Calculated properties

formula  symmetry  case  expt.  functional  remark  result
ZnYGaSn  Pmmm  -  -  r2SCAN+rVV10  -  density of states N(E) averaged over approximately EF ± 0.2 eV 0.416 states/eV per atom
LiNaGeF6  P312  -  -  r2SCAN+SOC  -  average electron effective mass 0.70 m₀
NaBaZr2O6  P4/mmm  -  -  LDA  -  density of states N(E) averaged over approximately EF ± 0.2 eV 0.610 states/eV per atom
cadmium monosulfide (CdS)  P4_2/mnm  under uniaxial strain of -1.2% in the [110] direction  unstrained CdS (P63mc): band gap = 2.42 eV (bulk)  DD-r2SCANH+SOC  -  calculated minimum direct band gap 2.841 eV
CH3Cl  Cmc2_1  -  -  PET-OMat-S+D3(BJ) (machine-learned potential)  -  frequency of the lowest Γ-point optical mode (negative values denote imaginary frequencies) 46.87 cm-1
ordered Sn0.1Si0.9  Imm2  -  -  r2SCAN-L  doubtful: it includes the strain energy of another functional's geometry  E_f 0.05 eV/atom
Zr2NbC2N  P-3m1  -  -  r2SCAN  -  E_f -1.29 eV/atom
InGeI2Br  Cm  -  -  PBEsol  -  incompressibility 14 GPa
MgHgZn2Te4  P-4m2  -  -  PBEsol  -  elastic Debye temperature θD 182.2 K
ScTiFe2Re2  Imm2  -  -  PBEsol  -  calculated E_gap 0.00 eV
Ta2Ti3C2N3  P-6m2  -  -  PBEsol  -  E_f -0.98 eV/atom
zinc metavanadate (ZnV2O6)  Amm2  -  ZnV2O6 (C2/m): smallest direct gap = 2.6 eV (powder, diffuse reflectance)  HSEsol  -  calculated minimum direct band gap 3.230 eV